Computed values

Task: estimate the DFT-PBEsol result for A-type Y2O3 in P-3m1.
Answer: maximum zone-centre vibrational frequency of the computational cell 504.5 1/cm

Task: estimate the DFT (LDA) result for an atomically thin sheet of InS (parallel-stacked bilayer, S on top of S).
Answer: electron affinity χ 5.0 eV

Q: What does DFT-PBE give for Ba₂TaSnO₆ in P4/mmm, tetragonal (1/1 superlattice) (remark: doubtful: it includes the strain energy of another functional's geometry)?
A: The E_f is -2.5 eV atom⁻¹.

Q: What does DFT-PBE give for Sb₃AlP₄ in Pmm2, orthorhombic?
A: The volume per atom is 23 A^3/atom.

Q: What does MACE-MPA-0 (machine-learned potential) give for Ni₄GaGeAl₂ in P4/mmm, tetragonal (1/1 superlattice) (remark: doubtful: it relaxed to a cell whose proportions differ from the given one's by over 8%)?
A: The volume per atom is 12 A^3/atom.

Task: estimate the DFT-PBE result for La₂Y₂SbBi₃ in Pmm2, orthorhombic (2/2 superlattice).
Answer: E_f -1.0 eV atom⁻¹

Q: What does DFT-PBE give for ZnHgHf₂O₆ in R32, rhombohedral (1/1 superlattice)?
A: The volume per atom is 13 A^3/atom.

Task: estimate the WC+SOC result for CuIr in P4/mmm (1 + 1 superlattice).
Answer: mean density of states in a window of roughly ±0.4 eV centred on EF 1.328 states/eV per atom

Task: estimate the PBE+D3(BJ) result for an atomically thin sheet of WSSe (2L, θ = 180°, S atop Se) (remark: doubtful).
Answer: electron affinity χ 3.3 eV

Q: What does MACE-MPA-0 (machine-learned potential) give for ferroelectric LiNbO₃?
A: The volume per atom is 11 A^3/atom.
Measurements on it find a volume of 10.61 Å³/atom (293 K, diffraction).

Q: What does rev-vdW-DF2 give for an atomically thin sheet of CrPCl (2L, θ = 180°, P atop Cl)?
A: The unit cell dimension a is 3.465 Å, the mean nearest-neighbor separation is 2.352 Å, the vertical height h between the lowest and highest atoms is 8.486 Å and the interlayer separation d (center to center) is 5.874 Å.

Task: estimate the PBE+D3(BJ) result for an atomically thin sheet of PtClBr.
Answer: E_f 0.1 eV atom⁻¹

Task: estimate the DFT (LDA) result for a sheet of Bi3N4 (two layers, turned 180°, N over Bi).
Answer: electron work function 6.5 eV

Q: What does DFT-PBE give for Fe₄CoCuNi₂ in P4/mmm, tetragonal (1/1 superlattice)?
A: The volume per atom is 11 A^3/atom.

Q: What does PBEsol0 give for ordered Si₀.₅Ge₀.₅ in I4̄m2, tetragonal (3/3 superlattice) (remark: doubtful: differences from other cells or methods may come from unequal k-meshes, smearings or other settings)?
A: The theoretical Eg is 1.7 eV.
As measured, Si0.5Ge0.5 (alloy, amorphous) has an optical gap of 1.43 eV (film, hydrogenated a-Si,Ge:H, about 50 at.% Ge, magnetron sputtered, Tauc plot).

Q: What does DFT (LDA) give for Sn4S4Se3Te in P3m1?
A: The volume per atom is 24 A^3/atom.